Formula, Symmetry, Case, Functional, Shear modulus [GPa], Young's modulus [GPa], measured
hexagonal LuRu₃Si₂ (lutetium ruthenium silicide), "P6/mmm, No. 191", non-spin-polarized, r2SCAN meta-GGA, 83, 218, -
orthorhombic intermetallic CaRuAl₂, "Cmcm, No. 63", -, r2SCAN meta-GGA, 30, 76, -
orthorhombic YCoB₄ (yttrium cobalt boride), "Cmmm, No. 65", -, r2SCAN meta-GGA, 173.8, 401, -
cubic intermetallic TiNb₃, "Fm3̄m, No. 225", -, DFT (PBE), 22, 64, "Ti0.25Nb0.75 (alloy, Im-3m): Young's modulus = 104 GPa (298 K, dynamic impact)"
KLi3U4O12, Im-3, -, r2SCAN+U, 61.8, 156, -
tetragonal F₂LiO₂Ta, "P4/nmm, No. 129", -, r2SCAN+rVV10, 65, 154, -
Mo2C, P-3m1, -, r2SCAN meta-GGA, 151, 385, "Mo2C (Pbcn): shear modulus = 139 GPa (ultrasonic pulse-echo); Mo2C (β, hcp, P63/mmc): Young's modulus = 533 GPa"
hexagonal Ge₂Ni₆Si, "P6̄2m, No. 189", -, r2SCAN meta-GGA, 54, 147, -
orthorhombic AsRhS, "Pmn2₁, No. 31", -, r2SCAN meta-GGA, 88, 221, -
cubic intermetallic LuTaOs₂, "Pm3̄m, No. 221", -, r2SCAN meta-GGA, 118, 299, -
trigonal Mg₃NiCuSb₃ (magnesium nickel copper antimonide), "P3m1, No. 156", -, r2SCAN meta-GGA, 33.1, 85.4, -
tetragonal CuGaSe₄Si, "I4̄, No. 82", -, r2SCAN+rVV10, 29.5, 74.8, -
hexagonal intermetallic Ce₃TiBi₅, "P6₃/mcm, No. 193", -, r2SCAN+rVV10, 33, 84, -
Sr2Cr(BO3)2, C2/m, -, r2SCAN+rVV10, 42.4, 110, -
hexagonal Ni₆Sn₂Si (nickel tin silicide), "P6̄2m, No. 189", -, r2SCAN meta-GGA, 45.8, 125, -
cubic intermetallic HfMn₂, "Fd3̄m, No. 227", -, DFT (PBE), 57.7, 157, -
BaPd2Si2, I4/mmm, -, r2SCAN meta-GGA, 28, 72, -
SrMnO3, Pm-3m, -, r2SCAN meta-GGA, 127, 313, -
tetragonal Ba₂ScWO₆ (barium scandium tungsten oxide), "I4/mmm, No. 139", -, r2SCAN+U, 84.4, 216, -
monoclinic HgVO₃ (mercury vanadium oxide), "C2/m, No. 12", -, r2SCAN meta-GGA, 24, 62, -
Re2Ni2Ir, P21/m, -, r2SCAN meta-GGA, 126, 335, -
cubic intermetallic Nb₆InSn, "Pm3̄, No. 200", -, DFT (PBE), 14, 40, -
Pd2MnSn, Fm-3m, -, r2SCAN meta-GGA, 35, 98, -
rhombohedral NaTlS (sodium thallium sulfide), "R3̄m, No. 166", -, r2SCAN+rVV10, 12, 31, -